crystal	symmetry	system	theory	remark	result	observed
CsCl-type PdIn	-	-	HISS	-	density of states within about 0.4 eV of the Fermi level 0.270 states/eV per atom	-
FePd2Ni5	I4/mmm	(100) surface, 5.5 Å film	DFT-r2SCAN	-	density of states within about 0.2 eV of the Fermi level 0.926 states/eV per atom; spin polarisation near the Fermi level -66.16 %; largest spin moment on one atom 3.294 μB	-
Sr2TlSbO6	R-3	Ge at the Tl position (Ge_Tl), 1 of 4 replaced	DFT-r2SCAN	-	substitution energy -1.75 eV	-
(11-20) LaHfSbO6 surface	P312	10.8 Å thick film	TM	-	electron affinity 3.77 eV	-
Hf4GeSi	I422	neutral Hf vacancy (V_Hf), supercell of 24 atoms	DFT-r2SCAN	-	mean outward shift of the defect site's first shell of neighbours -0.002 Å; largest shift of a host atom 0.147 Å	-
Ti3SiC	Pnma	-	PET-OMAD-S (machine-learned potential)	-	volume 13.2 Å³ per atom	-
Cr3B2	P4/mbm	neutral Cr antisite on the B site (Cr_B), supercell of 30 atoms	DFT-PBEsol	-	density of states within about 0.4 eV of the Fermi level 0.748 states/eV per atom	-
Rb2SrSn2Se4	C2/m	-	DFT-PBEsol	-	volume 32.1 Å³ per atom	-
Mg5CrSi6O18	P-1	middle impurity pair	DFT-HSE06	-	shortest distance between the two Cr atoms 3.416 Å	-
Ba2SrMgO	P4/mmm	K at the Ba position (K_Ba), 1 of 12 replaced	DFT-HSE06	-	substitution energy 0.56 eV	-
Ba2IrCuO6	I4/m	-	DFT-PBEsol	doubtful	net moment 0.00 μB per atom	-
Sc4InSnC2	P-6m2	Nb at the Sc position (Nb_Sc) (site 1 of 2), 1 of 16 replaced	DFT-HSE06	-	substitution energy 0.37 eV	-
In2Sb2Se3Te3	P1	Bi at the Te position (Bi_Te) (site 3 of 3), 1 of 9 replaced	DFT (LDA)	-	density of states within about 0.4 eV of the Fermi level 0.313 states/eV per atom	-
ScZr4N5	I4/m	(110) surface, 20.3 Å film	DFT-r2SCAN	-	mean distance to the nearest neighbour 2.215 Å; distance between the film's outermost nuclei 19.30 Å; shortest distance between two atoms 2.063 Å	-
(100) Ca2Pb surface	Pnma	11.0 Å thick film	vdW-DF2	-	theoretical band gap 0.26 eV	bulk Ca2Pb (Pnma): band gap = 0.46 eV (temperature dependence of resistivity)
CaPdO3	P6_322	neutral interstitial Ca (Ca_i), supercell of 30 atoms	DFT-r2SCAN	-	largest shift of a host atom 0.335 Å	-
MgCd3Te4	Pm	In at the Cd position (In_Cd) (site 3 of 3), 1 of 12 replaced	DFT-HSE06	-	theoretical widest gap near the Fermi level 1.218 eV; largest spin moment on one atom 0.160 μB	-
SnPtS2Se2	C2	-	PET-OMAD-S (machine-learned potential)	doubtful: it relaxed to a cell whose proportions differ from the given one's by over 8%	energy of formation -0.18 eV per atom	-
Co3GaAl3	R-3m	Pb substituting for Ga, 1 in 4	DFT-r2SCAN	doubtful	substitution energy 2.22 eV	-
ScCu2Al	Fm-3m	-	DFT-HSE06	-	theoretical band gap 0.00 eV	-
(100) BeZn3Se4 surface	I-42m	11.0 Å thick film	DFT-HSE06	-	theoretical smallest direct gap 1.982 eV	-
LaCoGe2Si	Fmm2	-	DFT-HSE06	-	theoretical band gap 0.00 eV	-
In3GaTe2Se2	Pm	atomically thin sheet, 1 monolayer	DFT (LDA)	doubtful	ionization potential 5.81 eV	-
In5P3AsSb	Cm	neutral O interstitial, 30-atom cell, from the pure elements	DFT-r2SCAN	-	defect formation energy -1.47 eV	-
AgHg2GaTe4	I-42m	Tl at the Hg position (Tl_Hg), 1 of 8 replaced	SevenNet-l3i5 (machine-learned potential)	-	substitution energy 0.09 eV	-
In2CuAu3Sn3	P3m1	-	DFT-PBEsol	-	density of states within about 0.4 eV of the Fermi level 0.347 states/eV per atom	-
Lu3ScNi2Ga2	I4mm	-	SevenNet-0 (machine-learned potential)	-	energy of formation -0.54 eV per atom	-
NaSrAs	F-43m	-	DFT-HSE06	-	mean electron mass 0.19 electron masses	-
In4AlP4As	I-4m2	-	DFT-PBEsol	-	bulk modulus 68 GPa	-
WPd7	I4/mmm	Cu at the Pd position (Cu_Pd) (next to 8 Pd and 4 W), doped with 3.57% copper	AM05	-	density of states within about 0.4 eV of the Fermi level 0.869 states/eV per atom	-
NiBF5	C2/c	S at the F position (S_F) (site 1 of 3), 1 of 20 replaced	RS-DDH	not the ground state	theoretical widest gap near the Fermi level 4.776 eV; theoretical gap between filled and empty levels 4.776 eV; net spin moment of the cell 9 μB; largest spin moment on one atom 1.817 μB	-
Cs2GeCl4Br2	I4/mmm	-	DFT-PBEsol	-	static permittivity 6.1	-